When Ga$_{2}$AlSb$_{3}$ (P3m1, trigonal) is calculated with DFT (r2SCAN), the V/N is 29.0 Å³ per atom.
When HfZrBr$_{3}$Cl$_{3}$ (P31m, trigonal) (at 0.5 GPa) is calculated with DFT (LDA), the V/N is 25.3 Å³ per atom.
When In3Al5N8 (Pm) is calculated with DFT-PBEsol, the V/N is 12.2 Å³ per atom.
When VO (Fm-3m) is measured, the volume is 8.74 Å³/atom (diffraction). We ran DFT-PBE on vanadium monoxide (R-3m, rhombohedral) and found that its V/N is 9.7 Å³ per atom.
When ZrCoSi2 (Pmn21) is calculated with DFT-PBE, the V/N is 14.3 Å³ per atom.
When Ta$_{2}$Nb$_{3}$C$_{5}$ (Immm, orthorhombic) (-1.5% uniaxial strain parallel to [100]) is calculated with revPBE, the V/N is 11.3 Å³ per atom.
In experiments on ReSTe (F-43m), the volume is 21.11 Å³/atom (296 K, diffraction). When ReSTe (R3m) is calculated with r²SCAN+D3(BJ), the V/N is 20.6 Å³ per atom.
We ran SevenNet-l3i5 (machine-learned potential) on lead sulfate (Pmn2$_{1}$, orthorhombic) and found that its V/N is 15.8 Å³ per atom.
When Zr2Ti3N5 (C2/m) (+1% uniaxial strain along [001]) is calculated with DFT-PBEsol, the V/N is 10.4 Å³ per atom.
When GaBNSb (Pmm2, orthorhombic) is calculated with vdW-DF-C09, the V/N is 16.6 Å³ per atom.
When HfWN2 (P-3m1) is calculated with DFT-PBEsol, the V/N is 10.7 Å³ per atom.
We ran DFT (LDA) on CdSnO$_{2}$ (P4/nmm, tetragonal) and found that its V/N is 15.2 Å³ per atom.